Calculated properties

cubic perovskite BaO₃Sn was studied in PBEsol, where its Poisson's ratio (Hill average) equals 0.237, its longitudinal speed of sound in a polycrystal equals 6.265 km/s, its transverse speed of sound in a polycrystal equals 3.680 km/s and its elastic Debye temperature equals 503.1 K. Experiment gives BaO3Sn (Pm-3m) a Poisson's ratio of 0.221 (polycrystal, 95% dense, ultrasonic pulse-echo), a longitudinal speed of sound of 6.37 km/s (at 95% of full density, at room temperature, by ultrasonic pulse-echo, on a polycrystal), a transverse speed of sound of 3.82 km/s (polycrystal, 95% dense, 295 K, ultrasonic pulse-echo) and a Debye temperature of 522 K (cubic, ceramic, from elastic constants).